Calculated properties

We ran MACE-MPA-0 (machine-learned potential) on In3GaS4 [Cmmm] (remark: without LO-TO splitting) and found that its highest Γ-point phonon frequency is 208 1/cm.
When Sr2ZrPbO6 [P4/mmm] (on the lattice of Sr2ZrRuO6) is calculated with DFT-PBEsol, the mean nearest-neighbour distance is 2.166 Å and the avg. NN distance at the Pb site (6 neighbors) is 2.020 Å.
When FeCoPtNi [Pmmm] is calculated with DFT-PBEsol, the mean density of states in a window of roughly ±0.2 eV centred on EF is 0.714 states/eV per atom, the avg. Fermi velocity vF is 3.572 10⁵ m/s, the spin polarization near the Fermi level is -44.24 % and the largest single-site spin moment (m_max) is 2.836 μB.
We ran DFT-r2SCAN on Cd4SnS3Te2 [I4mm] (external pressure of 1.5 GPa) and found that its lattice constant a is 4.124 Å, its lattice parameter c is 28.25 Å, its theoretical density is 6.358 g/cc, its mean nearest-neighbour distance is 2.663 Å, its shortest Te nearest-neighbour distance is 2.925 Å and its maximum distance from Te to its first-shell neighbors is 2.940 Å.
We ran DFT-PBE on KNaLi2Se2 [P4mm] (+2% biaxial strain in the (001) plane, other dimensions held) and found that its static relative permittivity is 14.5.
We ran DFT-PBEsol on InAl5N5As [P3m1] and found that its lattice constant a is 3.239 Å, its lattice parameter c is 16.90 Å, its theoretical density is 4.268 g/cc and its mean nearest-neighbour distance is 1.942 Å.
We ran WC on MnFePtNi [Pmmm] and found that its magnetic moment per atom is 1.75 μB per atom.
We ran PET-OMat-S (machine-learned potential) on EuZnSiSe4 [Ama2] ((010) in-plane biaxial strain of +0.5%) and found that its volume per atom is 26.8 Å³/atom.
We ran MACE-MPA-0 (machine-learned potential) on Sc2PbTiO6 [Pmn2_1] and found that its E_f is -2.96 eV/atom.
We ran SCAN on CdCl2-type CdBr2 [R-3m] (remark: doubtful: it includes the strain energy of another functional's geometry) and found that its E_f is -1.15 eV/atom. Experimentally, it has a formation enthalpy of -314.3 kJ/mol (C19, 298 K).
We ran DFT-PBEsol on Al3PAsSb [Cm] (+4.5% biaxial strain in the (001) plane, other dimensions held) and found that its mean nearest-neighbour distance is 2.501 Å, its shortest As nearest-neighbour distance is 2.507 Å and its maximum distance from As to its first-shell neighbors is 2.567 Å.
We ran HSE06+D3(BJ) on InCu7O4 [C2/m] ((001) in-plane biaxial strain of -1%) and found that its calculated Eg (direct) is 1.314 eV.
We ran DFT-PBEsol on CaCu3Ti4O12 [Im-3] ((111) in-plane biaxial strain of -1.5%) and found that its lattice constant a is 7.330 Å, its theoretical density is 5.181 g/cc, its mean nearest-neighbour distance is 1.965 Å, its shortest Ca nearest-neighbour distance is 2.552 Å, its maximum distance from Ca to its first-shell neighbors is 2.589 Å and its lattice strain perpendicular to the (111) planes is 1.335 %. In experiments on unstrained CaCu3Ti4O12 (body-centred cubic CCTO structure, Im-3), a = 7.393 Å (ceramic, XRD).
We ran DFT-r2SCAN on ZrCr2N3 [I4/mmm] (remark: not the ground state) and found that its magnetic moment per atom is 0.96 μB per atom.
When CdCoO2 [Cmmm] is calculated with DFT-PBE, the E_f is -0.59 eV/atom.
When B2 ScAl [Pm-3m] ((001) in-plane biaxial strain of +2.4%) is calculated with PET-OMAD-S (machine-learned potential) (remark: without LO-TO splitting), the highest Γ-point phonon frequency is 284 1/cm.
We ran DFT-r2SCAN on PbCaFeNbO6 [F-43m] and found that its largest single-site spin moment (m_max) is 4.136 μB.
When PtNiSi [F-43m] is calculated with DFT-PBE, the lowest zone-center optical phonon frequency (negative if imaginary) is 174.7 1/cm.
When W3TaS7Se [P3m1] (lattice fixed to that of W3VS7Se) is calculated with PBE+D3(BJ), the mean density of states in a window of roughly ±0.4 eV centred on EF is 0.182 states/eV per atom.
When V2Te3 [R-3] (-1% biaxial strain in the (0001) plane) is calculated with DFT-PBE, the lattice constant a is 6.786 Å, the lattice parameter c is 18.66 Å, the theoretical density is 6.488 g/cc, the mean nearest-neighbour distance is 2.751 Å, the shortest V nearest-neighbour distance is 2.749 Å and the maximum distance from V to its first-shell neighbors is 3.096 Å.
We ran DFT-r2SCAN on TiOsP [P-62m] ((10-10) in-plane biaxial strain of -2%) and found that its strain energy is 16.49 meV per atom and its mean in-plane stress σ∥ (positive = tensile) is -9.660 GPa.
We ran DFT (LDA) on K5SnAs3 [P2_1/c] ((001) in-plane biaxial strain of +0.5%) and found that its calculated energy gap is 0.56 eV.
We ran MACE-MPA-0 (machine-learned potential) on cubic perovskite CaVO3 and found that its lowest zone-center optical phonon frequency (negative if imaginary) is -43.14 1/cm.
We ran DFT-PBEsol on In7P6As [R3m] ((0001) in-plane biaxial strain of -0.8%) and found that its strain energy is 1.443 meV per atom and its mean in-plane stress σ∥ (positive = tensile) is -1.108 GPa.